Within DFT-HSE06, orthorhombic AgCl₄H₂Rb (No. 23) (lattice fixed to that of RbAgH₂Br₄) is found to have a calculated smallest direct gap of 4.837 eV.
Within PET-OMat-S (machine-learned potential), SrCaPt2Ga4 (Amm2) (remark: without LO-TO splitting) is found to have a highest zone-center phonon frequency of 189 cm-1.
Cs2MgGeTe4 (I-42m) was studied in DFT-PBEsol, where its volume equals 36.7 Å³/atom.
Within DFT-r2SCAN, Ga3AlP4 (Pmm2) is found to have a formation energy of -0.58 eV/atom.
Within DFT-HSE06, orthorhombic CuSbTe (No. 31) (lattice fixed to that of NiSbTe) is found to have a calculated band gap of 0.00 eV.
Within HSE12, orthorhombic In₃Mg (No. 69) is found to have a calculated band gap of 0.00 eV.
Within HSE12s, Ag2ScF5 (Immm) is found to have a calculated smallest direct gap of 4.009 eV.
Within DFT-r2SCAN, Ta2Co2Ir3Rh (Fmmm) is found to have a lowest optical phonon at the zone centre (negative if imaginary) of 66.25 cm⁻¹.
Within MEAM (force field), monoclinic Cu₂Pd (No. 12) (uniaxially strained by +2.4% along [100]) is found to have a lowest optical phonon at the zone centre (negative if imaginary) of 108.1 cm⁻¹.
Within PET-OMAD-S (machine-learned potential), CsCl-type RuSi (Pm-3m) (-1.2% uniaxial strain along [111]) is found to have a lowest optical phonon at the zone centre (negative if imaginary) of 231.4 cm⁻¹.
Within DFT-PBEsol, orthorhombic ordered Mg₀.₇₅Hg₀.₂₅S (No. 65) is found to have a formation energy of -1.09 eV/atom.
trigonal Ag₂Co₃Cu₃ (No. 156) was studied in DFT-PBEsol (remark: without LO-TO splitting), where its highest zone-center phonon frequency equals 307 cm-1.
Within PBEsol+DMFT, ScGaCo2 (I4/mmm) is found to have a largest lasting moment of a d shell in the paramagnet of 0.076 μB, a largest instantaneous moment of a d shell of 1.399 μB and a mass enhancement of the quasiparticles of 1.341.
Within MGGAC, orthorhombic MgSSeTe₂Zn₃ (No. 25) is found to have a mean electron effective mass of 0.24 m_e.
Within MACE-MPA-0 (machine-learned potential), tetragonal AgInMg₂S₄ (No. 121) is found to have a bulk modulus of 53 GPa.
Within DFT-HSE06, orthorhombic Ca₃MgO₄ (No. 65) is found to have a calculated smallest direct gap of 5.645 eV.
tetragonal ordered Mg₀.₆Cd₀.₄Se (No. 119) was studied in PET-MAD-S 1.6 (machine-learned potential), where its formation energy equals -1.19 eV/atom.
rhombohedral CoGeNiSi₃ (No. 160) (uniaxially strained by +0.8% along [0001]) was studied in revTPSS, where its density of states within about 0.2 eV of the Fermi level equals 0.205 states/eV per atom.
Within PET-OMat-S+D3(BJ) (machine-learned potential), orthorhombic MoN₃Y (No. 26) is found to have a formation energy of -1.06 eV/atom.
Within DFT-PBEsol, orthorhombic PdPt (No. 59) is found to have a density of states within about 0.2 eV of the Fermi level of 1.931 states/eV per atom, a mean Fermi velocity of 2.739 10⁵ m/s, a Drude plasma energy (mean over directions) of 6.991 eV and a resistivity times mean free path, ρλ (mean over directions) of 4.521 10⁻¹⁶ Ω m².
monoclinic ordered Ba₀.₅Ca₀.₅N₂ (No. 5) (-3% biaxial strain in (001), no Poisson relaxation) was studied in DFT-r2SCAN (remark: without LO-TO splitting), where its highest zone-center phonon frequency equals 1623 cm-1.
γ-CsI₃Pb (No. 62) (+1% biaxial strain in (001), no Poisson relaxation) was studied in DD-RSH-CAM, where its calculated band gap equals 3.83 eV.
Within DFT-PBEsol, tetragonal AgPtZr (No. 107) is found to have an elastic constant C13 of 112.2 GPa, an elastic constant C33 of 269.8 GPa, an elastic constant C44 of 68.19 GPa and a Poisson's ratio (Hill average) of 0.335.
CuHgGaTe3 (Cm) was studied in DFT-HSE06, where its calculated smallest direct gap equals 0.504 eV.
Within DFT-HSE06, AlB2-type ScZn₂ (-2% biaxial strain parallel to (0001)) is found to have a calculated band gap of 0.00 eV.
Ga3AlPAs3 (Pmm2) (+1.5% biaxial strain in the (001) plane) was studied in GFN1-xTB (tight binding), where its volume equals 23.4 Å³/atom.
monoclinic Cs₃InO₆Tl₂ (No. 12) was studied in DFT-r2SCAN, where its calculated band gap equals 1.63 eV.
K4H2ClBr (P2/m) (+3% biaxial strain in the (001) plane, other dimensions held) was studied in PET-OMat-S (machine-learned potential), where its lowest optical phonon at the zone centre (negative if imaginary) equals 50.94 cm⁻¹.
beta-NaFeO2-type GeN₂Zn was studied in SOGGA11, where its volume equals 11.3 Å³/atom. In the lab, GeN2Zn (Pna21) shows a volume of 11.40 Å³/atom (diffraction).
hexagonal Ni₂W (No. 191) was studied in DFT-r2SCAN, where its density of states within about 0.2 eV of the Fermi level equals 0.717 states/eV per atom and its mean Fermi velocity equals 4.601 10⁵ m/s.
rhombohedral BiCO₃ (No. 166) was studied in HSE06+D3, where its volume equals 13.8 Å³/atom.
Within vdW-DF2, hexagonal Ge₂Os₃Sc₃Si (No. 189) (remark: doubtful: it includes the strain energy of another functional's geometry) is found to have a formation energy of -0.59 eV/atom.